DFT results

Q: What does PBE0 give for TlGaSSe (P63mc)?
A: The theoretical lowest direct bandgap is 1.430 eV.

Task: estimate the BLYP result for dimagnesium silicate (Mg2SiO4) (P-3m1).
Answer: theoretical lowest direct bandgap 4.948 eV
In experiments on Mg2SiO4 (forsterite, Pnma), the band gap is 8.8 eV.

Q: What does SCAN give for Rb2ScSbTe4 (P2/m)?
A: The theoretical lowest direct bandgap is 1.282 eV.

Q: What does vdW-DF-cx give for AlGaS2Se (Cmc21) (-0.8% biaxial strain in the (010) plane)?
A: The theoretical lowest direct bandgap is 2.485 eV.

Task: estimate the r2SCAN result for BaGa2B2S7 (R32).
Answer: theoretical lowest direct bandgap 2.198 eV

Task: estimate the HSE06 result for Zn2GePbP4 (I-4).
Answer: theoretical lowest direct bandgap 1.261 eV

Task: estimate the MS0 result for zinc-blende cadmium(II) telluride (F-43m) (+1.5% shear strain between [001] and [110]).
Answer: theoretical lowest direct bandgap 0.913 eV
In experiments on unstrained CdTe (F-43m), the band gap is 1.44 eV.

Task: estimate the GW (G0W0@HSE06) result for Ga2Al4As3Sb3 (P3m1).
Answer: theoretical lowest direct bandgap 0.959 eV

Q: What does LDA give for Sr2PbB3P3O15 (C2)?
A: The theoretical lowest direct bandgap is 5.088 eV.

Task: estimate the HSE06 result for B2 magnesium monoxide (at 8 GPa).
Answer: theoretical lowest direct bandgap 5.894 eV and hole effective mass (harmonic mean over directions) 1.031 m_0
When MgO (rock salt, Fm-3m) at ambient pressure is measured, the band gap is 7.83 eV.

Q: What does HSE06 give for strontium indium oxide (SrIn2O4) (Ama2) (+1.5% biaxial strain in the (001) plane, other dimensions held)?
A: The theoretical lowest direct bandgap is 2.833 eV.
In the lab, unstrained SrIn2O4 (tunnel structure, Pnma) shows a band gap of 3.6 eV.

Task: estimate the HSE06 result for MgZn3W4S16 (C2).
Answer: theoretical lowest direct bandgap 1.099 eV

Task: estimate the HSE06+D3 result for SeO2 (Pmc21).
Answer: theoretical lowest direct bandgap 5.545 eV and optical transition energy (median) 9.161 eV

Task: estimate the GW (G0W0@PBE) result for magnesium carbodiimide (MgCN2) (R-3m).
Answer: theoretical lowest direct bandgap 6.551 eV

Q: What does HSE06 give for Ti2SiGeO8 (Pmma)?
A: The theoretical lowest direct bandgap is 2.843 eV.

Q: What does sX-LDA give for SbInF6 (R-3) (-1.5% biaxial strain in the (0001) plane)?
A: The theoretical lowest direct bandgap is 4.675 eV.